Calculated properties

PbTe3 in P4/mmm, no. 123 by r2SCAN+rVV10 => cell volume per atom 33.1 A^3/atom
karrooite (MgTi2O5) in Cmcm by DFT (r2SCAN) => cell volume per atom 11.3 A^3/atom [expt.: volume = 11.37 Å³/atom (diffraction)]
Ba5CrN5 in C2/m by r2SCAN+rVV10 => cell volume per atom 24.4 A^3/atom
LaCuSnS3 in Cmcm by DFT (r2SCAN) => cell volume per atom 23.2 A^3/atom
YSi0.5Ga0.5 in Cmcm, no. 63, random-alloy phase by DFT (r2SCAN) => cell volume per atom 22.8 A^3/atom
NiSeO3 in Pnma, no. 62 by r2SCAN+U => cell volume per atom 11.0 A^3/atom
Sr3Al2Sn1.5Si0.5 in Immm, random alloy by DFT (r2SCAN) => cell volume per atom 30.9 A^3/atom
Co2C in Pnnm, no. 58 by DFT (r2SCAN) => cell volume per atom 9.0 A^3/atom [expt.: volume = 9.38 Å³/atom (diffraction)]
Cu2RhCl6 in P-1 by r2SCAN+rVV10 => cell volume per atom 20.7 A^3/atom
InRhBa6 in C2/m, no. 12 by r2SCAN+rVV10 => cell volume per atom 51.5 A^3/atom
NbHf5C6 in C2/m, no. 12 by DFT (r2SCAN) => cell volume per atom 12.2 A^3/atom
(La0.375Gd0.625)2O3 in Ia-3, no. 206, random-alloy phase by DFT (r2SCAN) => cell volume per atom 16.7 A^3/atom
Fe3MgSr4O12 in Im-3m, no. 229 by DFT (r2SCAN) => cell volume per atom 11.3 A^3/atom
Al6Sr4O12Te sodalite by DFT (r2SCAN) => cell volume per atom 18.0 A^3/atom
Ti5CN4 in Immm by DFT (r2SCAN) => cell volume per atom 9.6 A^3/atom
Y2.5Lu2.5Ge3 in P63/mcm, random alloy by DFT (r2SCAN) => cell volume per atom 24.0 A^3/atom
CeAg2NaCl8 in P2/m, no. 10 by r2SCAN+rVV10 => cell volume per atom 25.8 A^3/atom
In0.875Mo0.125P in F-43m, random alloy by r2SCAN+rVV10 => cell volume per atom 24.9 A^3/atom
Pb0.733Sc0.267S in Fm-3m, no. 225, random-alloy phase by r2SCAN+rVV10 (remark: The cell didn't keep the structure that is given, since its atoms moved up to 1.2 Å from their sites and it was strained by 10%, so its values are those of a distorted form) => cell volume per atom 25.1 A^3/atom
AgAuBr2Cl2 in C2/c by r2SCAN+rVV10 => cell volume per atom 25.8 A^3/atom
MnF4 in Cmce, no. 64 by r2SCAN+U+rVV10 => cell volume per atom 11.2 A^3/atom
Mo1.5Cr1.5Ge in Pm-3n, no. 223, random-alloy phase by DFT (r2SCAN) => cell volume per atom 14.0 A^3/atom
MgAgBr4 in P-1, no. 2 by r2SCAN+rVV10 => cell volume per atom 27.2 A^3/atom
GaTeS (S fraction 0.75) in P6_3/mmc, no. 194, random-alloy phase by r2SCAN+rVV10 => cell volume per atom 24.1 A^3/atom
ordered K1.25Na0.75MoO4 in P1, no. 1 by DFT (r2SCAN) => cell volume per atom 16.5 A^3/atom
In1.5Ga0.5O3 in R-3c, random alloy by DFT (r2SCAN) => cell volume per atom 12.0 A^3/atom
MgTiCrO4 in P1, no. 1, random-alloy phase by r2SCAN+U => cell volume per atom 10.8 A^3/atom
RuGd3O7 in Cmc2_1, no. 36 by DFT (r2SCAN) => cell volume per atom 13.2 A^3/atom [expt.: RuGd3O7 (Cmcm): volume = 13.11 Å³/atom (diffraction)]
NiCo2S4 in Fd-3m by DFT (r2SCAN) => cell volume per atom 14.4 A^3/atom
Ni5Yb in P6/mmm, no. 191 by DFT (r2SCAN) => cell volume per atom 13.1 A^3/atom [expt.: volume = 13.44 Å³/atom (diffraction)]
GaAuZr in P-6m2, no. 187 by DFT (r2SCAN) => cell volume per atom 18.5 A^3/atom
Ni2SrAs2 in I4/mmm, no. 139 by DFT (r2SCAN) => cell volume per atom 18.3 A^3/atom